DFT results

When Ga₂AlBN₄ (P4̄2m) (-0.75% biaxial strain in the (001) plane) is calculated with DD-r²SCANH, the theoretical smallest direct gap is 4.796 eV. We ran DFT (r2SCAN) on InAl2P3 (I-4m2) and found that its theoretical smallest direct gap is 2.124 eV. We ran PBEsol+D3(BJ) on In₂Se₅ (I4/m) and found that its theoretical smallest direct gap is 1.317 eV. When LiTlS₂ (P4̄m2) is calculated with hybrid DFT (HSE06), the theoretical smallest direct gap is 1.821 eV. When HfSn₂GeO₈ (Cmm2) is calculated with DFT-PBEsol, the theoretical smallest direct gap is 1.783 eV. When PbGeCl₂I₂ (P1̄) is calculated with DD-PBE0, the theoretical smallest direct gap is 3.489 eV. We ran hybrid DFT (HSE06) on CsRbSbF5 (Amm2) (+0.8% biaxial strain in the (100) plane) and found that its theoretical smallest direct gap is 6.169 eV. When Mg2Zn2SSe3 (P3m1) is calculated with hybrid DFT (HSE06), the theoretical smallest direct gap is 2.697 eV. When LiNbTe2 (P63/mmc) is calculated with SCAN0, the theoretical smallest direct gap is 2.048 eV. We ran HSE06+D3(BJ) on ordered Hf₀.₅Zr₀.₅S₂ (P3̄m1) (+0.75% biaxial strain in the (0001) plane) and found that its theoretical smallest direct gap is 2.356 eV. When K2CdGeSe4 (I-4) is calculated with DD-RSH-CAM, the theoretical smallest direct gap is 3.179 eV. We ran hybrid DFT (HSE06) on Cs2PoBrCl5 (I4mm) (+1% biaxial strain in the (100) plane) and found that its theoretical smallest direct gap is 4.158 eV. When γ-GaSe (R3m) (+2% uniaxial strain along [1-100]) is calculated with DD-r²SCANH, the theoretical smallest direct gap is 1.977 eV. In experiments on unstrained GaSe (R3m), the band gap is 2.0 eV. When ZnGa₂GeN₄ (Pmm2) is calculated with hybrid DFT (HSE06), the theoretical smallest direct gap is 1.796 eV. As measured, ZnGa2GeN4 (alloy, P63mc) has a band gap of 3.02 eV. When Pb₄S₂SeTe (I4̄m2) (at 1.5 GPa) is calculated with hybrid DFT (HSE06), the theoretical smallest direct gap is 0.440 eV. We ran HSEsol on Hg₃PbS₃Te (Pmn2₁) and found that its theoretical smallest direct gap is 1.289 eV and its hole effective mass (harmonic mean over directions) is 0.577 m0.